When USAs (P4/nmm) is measured, the ordered moment is 1.24 μB (for U, by neutron scattering). We ran rVV10 on USAs (P4/nmm, #129) and found that its density of states within about 0.4 eV of the Fermi level is 1.424 states/eV per atom, its spin polarisation near the Fermi level is 72.59 % and its largest spin moment on one atom is 1.941 μB. When a neutral platinum vacancy defect (next to 1 Fe, 7 Ni and 4 Pt) in Fe2Pt4Ni5 (C2/m, #12) (33-site supercell) is calculated with r²SCAN, the density of states within about 0.4 eV of the Fermi level is 0.778 states/eV per atom, the spin polarisation near the Fermi level is -57.94 %, the net spin moment of the cell is 34.67 μB and the largest spin moment on one atom is 3.363 μB. We ran HSE on a cobalt atom occupying a copper lattice site in HfTiAuCu (P4mm, #99) (12.5% Co-doped) and found that its density of states within about 0.4 eV of the Fermi level is 0.449 states/eV per atom. In experiments on CoPd (alloy, Fm-3m), the ordered moment is 2 μB (for Co, neutron diffuse scattering). When CoPd (P-6m2, #187) is calculated with LDA (VWN), the density of states within about 0.4 eV of the Fermi level is 1.142 states/eV per atom, the spin polarisation near the Fermi level is -56.05 % and the largest spin moment on one atom is 1.978 μB. When a neutral Ir vacancy in Zr4IrPt (P4/mcc) (24-atom cell) is calculated with HSE (remark: doubtful: the average over energy may be far from the value at the Fermi level itself, and can even change the other way), the density of states within about 0.4 eV of the Fermi level is 0.913 states/eV per atom. When a zinc atom occupying an aluminum lattice site (8-fold site) in BaGa4Al3 (P4/mmm, #123) (16.7% Zn-doped) is calculated with MS-PBEl (remark: doubtful: the k-mesh, or the interpolation on it, may be too coarse), the density of states within about 0.4 eV of the Fermi level is 0.250 states/eV per atom. We ran BEEF-vdW on a neutral copper antisite on the aluminum site (next to 6 Al, 4 Cu and 2 Pt) in Pt3Cu2Al3 (P4mm, #99) (32-site supercell) and found that its density of states within about 0.4 eV of the Fermi level is 0.357 states/eV per atom. When a neutral aluminum vacancy defect (4-fold site) in NbNi2Al3 (P4/mmm, #123) (24-site supercell) is calculated with GGA-PBEsol, the density of states within about 0.4 eV of the Fermi level is 0.510 states/eV per atom. When a selenium atom occupying a sulfur lattice site (next to 1 Ag and 3 Ni) in Ni6AgS8 (R-3, #148) (1/16 substitution) is calculated with GGA-PBEsol, the density of states within about 0.4 eV of the Fermi level is 0.573 states/eV per atom. We ran N12 on Ca3Cu7MgZn (R3m, #160) and found that its density of states within about 0.4 eV of the Fermi level is 0.484 states/eV per atom and its energy of mixing from Ca3Cu7Zn2 and Ca3Cu7Mg2 in the R-3m structure is -1.561 meV/atom. We ran r²SCAN on a bromine atom occupying a carbon lattice site (site 2 of 3) in Ti8C5 (R-3m, #166) (1/10 substitution) and found that its density of states within about 0.4 eV of the Fermi level is 0.465 states/eV per atom. When a neutral arsenic antisite on the boron site (site 1 of 5) in Ga3B5N4As4 (Cm, #8) (32-site supercell) is calculated with r²SCAN, the density of states within about 0.4 eV of the Fermi level is 0.077 states/eV per atom. We ran r²SCAN+SOC on a neutral H interstitial in Pt5AlSn (P4/mmm) (28-atom cell) and found that its density of states within about 0.4 eV of the Fermi level is 0.381 states/eV per atom. When a neutral Sn interstitial in Au2CuSn3 (P312) (36-atom cell) is calculated with vdW-DF, the density of states within about 0.4 eV of the Fermi level is 0.345 states/eV per atom. When WAl3 (Pmm2) is calculated with optB86b-vdW, the density of states within about 0.4 eV of the Fermi level is 0.340 states/eV per atom. When a neutral aluminum antisite on the yttrium site in Y3RhAl3Sn2 (P31m, #157) (27-site supercell) is calculated with optB88-vdW, the density of states within about 0.4 eV of the Fermi level is 0.381 states/eV per atom. We ran GGA-PBEsol on Ni substituting for Rh in Mg6Rh2Pt (P-3m1) (1 in 8) and found that its density of states within about 0.4 eV of the Fermi level is 0.356 states/eV per atom. When La2YGaN (P4/mmm, #123) is calculated with LAK, the density of states within about 0.4 eV of the Fermi level is 0.451 states/eV per atom. We ran rev-vdW-DF2 on Ir3Pt (I4/mmm, #139) and found that its density of states within about 0.4 eV of the Fermi level is 1.111 states/eV per atom. We ran GGA-PBEsol on Y9In3N2 (P-3m1, #164) and found that its density of states within about 0.4 eV of the Fermi level is 0.668 states/eV per atom. We ran HSE on a cadmium atom occupying a palladium lattice site (next to 6 Al and 7 Pd) in Pd5Al3 (Pbam, #55) (10% Cd-doped) and found that its density of states within about 0.4 eV of the Fermi level is 0.280 states/eV per atom. When Ca5Bi3O12 (P-62m, #189) is calculated with r²SCAN, the density of states within about 0.4 eV of the Fermi level is 0.141 states/eV per atom. When a copper atom occupying a cobalt lattice site (next to 6 Co and 6 Pd) in Co2Pd3Ni2 (R3m, #160) (12.5% Cu-doped) is calculated with GGA-PBEsol, the density of states within about 0.4 eV of the Fermi level is 1.256 states/eV per atom, the spin polarisation near the Fermi level is -61.86 %, the net spin moment of the cell is 21.38 μB and the largest spin moment on one atom is 1.972 μB. We ran HISS on neutral nitrogen in an interstitial position in Hf4TiCrC4 (C2/m, #12) (30-site supercell) and found that its density of states within about 0.4 eV of the Fermi level is 0.249 states/eV per atom. When HfAgAu7 (Fmm2, #42) is calculated with r²SCAN, the density of states within about 0.4 eV of the Fermi level is 0.441 states/eV per atom. We ran DFT-LDA on CaYRhPd (F-43m, #216) and found that its density of states within about 0.4 eV of the Fermi level is 0.464 states/eV per atom. When VCrGe2O8 (Imm2, #44) is calculated with WC, the density of states within about 0.4 eV of the Fermi level is 0.259 states/eV per atom, the spin polarisation near the Fermi level is 98.87 % and the largest spin moment on one atom is 2.061 μB. When V7Pt (Im-3m, #229) is calculated with BEEF-vdW, the density of states within about 0.4 eV of the Fermi level is 1.199 states/eV per atom. We ran r²SCAN on a lanthanum atom occupying a scandium lattice site in Sc3RhGa3Si2 (P31m, #157) (1/9 substitution) and found that its density of states within about 0.4 eV of the Fermi level is 0.313 states/eV per atom. When an iron atom occupying a cobalt lattice site in ScRu2CoGa4 (R-3m, #166) (1/4 substitution) is calculated with MGGAC, the density of states within about 0.4 eV of the Fermi level is 0.446 states/eV per atom. We ran DFT-LDA on Sc3Ni2Ga (P4/mmm) and found that its density of states within about 0.4 eV of the Fermi level is 0.693 states/eV per atom. When In5Te2Se2S (R3m, #160) is calculated with OFR2, the density of states within about 0.4 eV of the Fermi level is 0.394 states/eV per atom.